| Compound | Symmetry | measured | Theory | Result |
|---|---|---|---|---|
| Ba4CuNiTi2O12 | Cm | - | r2SCAN meta-GGA | bulk elastic modulus 123 GPa |
| AsH6Si3 | P-3, trigonal | - | r2SCAN meta-GGA | high-frequency dielectric constant ε∞ (r2SCAN) 2.55 |
| C8O15S | P21, monoclinic | - | r2SCAN+rVV10 | magnetization M 0.0 μB per atom |
| LiInO2 | C2/m | LiInO2 (tetragonal, I41/amd): band gap 4.0 eV (powder, UV-vis diffuse reflectance) | HSE06 hybrid DFT | calculated smallest direct gap 3.71 eV; calculated E_gap with SO coupling 3.45 eV |